Computed values

## AlGaPBi in Cc
B3LYP results
remark: doubtful: it includes the strain energy of another functional's geometry
energy relative to the composition-weighted average of Al2PBi and Ga2PBi in their I-42d forms: 1.850 meV atom⁻¹

## barium tin tetrafluoride in P4/mmm
r²SCAN results
mean atomic volume: 18.2 Å³ per atom

## RbY2InS4 in P-6m2, -2% biaxial strain in the (11-20) plane
optB88-vdW results
mean atomic volume: 25.7 Å³ per atom

## Ti3RuCd2 in P4/mmm
PET-OMat-S (machine-learned potential) results
ΔH_f: -0.21 eV/atom

## Sc3RuPt2 in P4/mmm
r²SCAN results
electronic DOS in a window of about ±0.4 eV centered on the Fermi energy: 0.377 states/eV per atom

## calcium titanium copper germanide (CaTiCu2Ge) in I-4m2, in the CaTiIr2Ge lattice
GGA-PBEsol results
electronic DOS in a window of about ±0.2 eV centered on the Fermi energy: 0.564 states/eV per atom
direction-averaged Drude plasma frequency: 1.959 eV
intraband plasma energy for polarisation parallel to the basal plane: 2.252 eV
unscreened plasma frequency along c: 1.174 eV
ρ_0λ averaged over transport directions: 33.90 10⁻¹⁶ Ω m²
ab-plane ρ × λ: 25.91 10⁻¹⁶ Ω m²

## scheelite-type barium molybdate(VI)
vdW-DF results
mean atomic volume: 18.0 Å³ per atom
experimental value: volume = 16.67 Å³/atom (298 K, diffraction)

## hcp Ag in P63/mmc
r²SCAN results
electronic DOS in a window of about ±0.4 eV centered on the Fermi energy: 0.272 states/eV per atom
frequency of the highest optical mode at Γ in the computed cell: 164.2 1/cm

## BaAu2SiTe3Se in P1
r²SCAN results
electron effective mass: 0.42 m0

## Ga4PAsSb2 in Pmm2, +1.5% axial strain along [010] at fixed cross-section
HSE results
calculated band gap: 0.58 eV

## TiTaMo2Ge2 in P4mm
PBEsol+SOC results
electronic DOS in a window of about ±0.2 eV centered on the Fermi energy: 0.750 states/eV per atom

## lithium zinc aluminum oxide (LiZn2AlO4) in I-42m
rigid-ion Morse (force field) results
incompressibility: 141 GPa

## molybdenum aluminum silicide (Mo3Al2Si4) in C2
GGA-PBEsol results
electronic DOS in a window of about ±0.2 eV centered on the Fermi energy: 0.503 states/eV per atom

## magnetite (Fe3O4) in Fd-3m
HSE results
net magnetization: 2.00 μB per atom
experimental value: saturation moment per atom = 0.586 μB (inverse spinel, low temperature)

## SnGeSi in Imm2
optB88-vdW results
electronic DOS in a window of about ±0.2 eV centered on the Fermi energy: 0.511 states/eV per atom
mean Fermi velocity ⟨v_F⟩: 9.540 10⁵ m/s

## Sn3SSe2 in C2/c
r2SCAN+rVV10 results
calculated band gap: 0.00 eV

## ordered AgCl0.75Br0.25 in I-42m, uniaxial strain ∥ [001]: -1.5%
MACE-MPA-0 (machine-learned potential) results
mean atomic volume: 29.0 Å³ per atom

## In3GaSe3S in Cm
r2SCAN+D3(BJ) results
directional harmonic mean hole mass ⟨1/m_h*⟩⁻¹: 0.280 m0

## TlCu3S2 in C2/m
HSE results
calculated lowest direct band-gap energy E_dir: 1.401 eV

## CaZrP2O8 in C2/m
rMS-RPBEl results
mean atomic volume: 14.0 Å³ per atom

## Ag3VSe4 in P-43m
TASK results
remark: doubtful
electron effective mass: 4.34 m0

## intermetallic WNi3Mg2 in P4/mmm
r²SCAN results
mean atomic volume: 13.4 Å³ per atom

## SnPbSeTe in P4/nmm
DFT-LDA results
ΔH_f: -0.37 eV/atom

## VRuIrGa in F-43m
HSE results
electronic DOS in a window of about ±0.2 eV centered on the Fermi energy: 0.518 states/eV per atom
spin polarisation near the Fermi level: 95.86 %
isotropic shear modulus μ (Hill approximation): 147.3 GPa
Young's modulus (Voigt–Reuss–Hill average): 374.3 GPa
elastic stiffness coefficient c11: 443.4 GPa
elastic stiffness coefficient c12: 185.7 GPa